First-principles data

## LaOH in R-3m, No. 166
AM05 results
computed minimum direct band gap: 3.499 eV

## LiLa<sub>2</sub>AuO<sub>2</sub>Te<sub>2</sub> in P-4m2, No. 115
MACE-MPA-0 (machine-learned potential) results
remark: without LO-TO splitting
top zone-centre optical mode: 401 cm⁻¹

## Lu<sub>2</sub>O<sub>3</sub> in R-3, No. 148
r2SCAN meta-GGA results
mean atomic volume: 14.4 Å³/atom
measured: Lu2O3 (I213): volume = 13.94 Å³/atom (diffraction)

## CrTaF<sub>6</sub> in Fm-3m, No. 225
mBEEF results
remark: doubtful: it includes the strain energy of another functional's geometry
ΔE<sub>f</sub>: -2.90 eV atom⁻¹

## HgSb<sub>2</sub>S<sub>2</sub>Cl<sub>2</sub> in C2/m, No. 12
DFT (PBEsol) results
lowest zone-center optical phonon frequency (negative if imaginary): 21.30 cm⁻¹

## NiAlP in F-43m, No. 216
SOGGA11 results
remark: without LO-TO splitting
top zone-centre optical mode: 280 cm⁻¹

## InGa3P2Sb2 in C2
HSE06 hybrid DFT results
maximum zone-centre vibrational frequency of the computational cell: 354.0 cm⁻¹
In<sub>2</sub>PSb–Ga<sub>2</sub>PSb mixing energy (I-42d endmembers as reference): 10.71 meV atom⁻¹

## CrNi in P4/mmm
r2SCAN meta-GGA results
mean atomic volume: 10.8 Å³/atom

## FrLiHgS<sub>2</sub> in I-4m2, No. 119, under +1.5% shear between [110] and [001]
Hartree-Fock results
computed minimum direct band gap: 8.162 eV

## NaAsS<sub>2</sub> in C2/c, No. 15
PET-OMat-S (machine-learned potential) results
K<sub>0</sub>: 22 GPa

## Hf<sub>2</sub>TiPt<sub>9</sub> in P-3m1, No. 164
DFT (PBEsol) results
ΔE<sub>f</sub>: -1.02 eV atom⁻¹

## Al<sub>4</sub>AsBi<sub>3</sub> in Pmm2, No. 25, at the lattice parameters of Al<sub>4</sub>AsSb<sub>3</sub>
DFT-LDA results
computed minimum direct band gap: 0.200 eV

## Zr<sub>2</sub>VW in R-3m, No. 166
HSEsol results
mean atomic volume: 18.4 Å³/atom

## VTaC in P2<sub>1</sub>/m, No. 11
vdW-DF2 results
mean density of states in a window of roughly ±0.2 eV centred on E<sub>F</sub>: 0.430 states/eV per atom

## CaRhMnSi<sub>2</sub> in I-4m2, No. 119
HSE06 hybrid DFT results
magnetic moment per atom: 0.70 μB per atom

## Ag<sub>2</sub>ZnPbS<sub>4</sub> in I-42m, No. 121, 3 GPa
r2SCAN meta-GGA results
mean atomic volume: 22.6 Å³/atom

## SrCaMg<sub>4</sub>Si<sub>2</sub>Sn<sub>2</sub> in Amm2, No. 38
DFT (PBEsol) results
lowest zone-center optical phonon frequency (negative if imaginary): 61.80 cm⁻¹

## Zn2STe in R3m, +2% biaxial strain in the (10-10) plane
HSE06 hybrid DFT results
computed band gap: 1.06 eV
measured: unstrained ZnS0.5Te0.5 (alloy): band gap = 2.36 eV

## Al<sub>3</sub>NP<sub>2</sub> in Imm2, No. 44, 15 GPa
B1WC results
computed minimum direct band gap: 0.753 eV

## WMnFeAl in F-43m, No. 216
r2SCAN meta-GGA results
remark: without LO-TO splitting
top zone-centre optical mode: 364 cm⁻¹

## MgTlAsCl6 in P312
HSE06 hybrid DFT results
computed minimum direct band gap: 4.185 eV

## Sr3OS2 in P-3m1
WC results
CBM effective mass: 0.47 m_e

## Ga<sub>5</sub>N<sub>3</sub>As<sub>2</sub> in R3m, No. 160
HSE06 hybrid DFT results
mean atomic volume: 15.5 Å³/atom

## FeCo<sub>2</sub>AlC in P4/mmm, No. 123, -2% (100) biaxial strain
WC results
mean density of states in a window of roughly ±0.2 eV centred on E<sub>F</sub>: 0.742 states/eV per atom
spin polarization around the Fermi energy: -35.97 %
maximum local spin moment: 0.447 μ_B

## CdZn<sub>4</sub>Se<sub>4</sub>Te in R3m, No. 160
SevenNet-l3i5 (machine-learned potential) results
remark: without LO-TO splitting
top zone-centre optical mode: 209 cm⁻¹

## Mg<sub>2</sub>BeS<sub>3</sub> in Cc, No. 9, under +1.5% shear between [010] and [001]
r2SCAN meta-GGA results
average nearest-neighbor distance: 2.232 Å
shortest S–X distance (X in the first shell): 2.124 Å
longest S bond length in the first coordination shell: 2.187 Å

## CoWF<sub>6</sub> in R-3, No. 148, at the lattice parameters of MnWF<sub>6</sub>
DFT (PBEsol) results
lowest zone-center optical phonon frequency (negative if imaginary): 24.15 cm⁻¹

## BaAsO<sub>3</sub> in Fm-3m, No. 225
r2SCAN+rVV10 results
mean atomic volume: 12.9 Å³/atom

## ZrPt3B in Pm-3m
GAM results
ΔE<sub>f</sub>: -0.39 eV atom⁻¹

## Ca<sub>5</sub>Se<sub>4</sub>Te in Immm, No. 71
HSE06 hybrid DFT results
ΔE<sub>f</sub>: -2.12 eV atom⁻¹

## Ge4P5N3 in R3
r2SCAN meta-GGA results
remark: doubtful: the cell and its end members may not have kept one structure
GeN<sub>2</sub>–GeP<sub>2</sub> mixing energy (Pa-3 endmembers as reference): 155.5 meV atom⁻¹

## YScPt2Sb2 in P-4m2
PET-OMAD-S (machine-learned potential) results
isotropic shear modulus μ (Hill approximation): 53.30 GPa
polycrystalline Young's modulus (Hill): 137.9 GPa
maximum zone-centre vibrational frequency of the computational cell: 233.8 cm⁻¹
YPtSb–ScPtSb mixing energy (F-43m endmembers as reference): 9.699 meV atom⁻¹
ν (Hill average): 0.293
longitudinal sound speed in the polycrystalline material: 4.354 km/s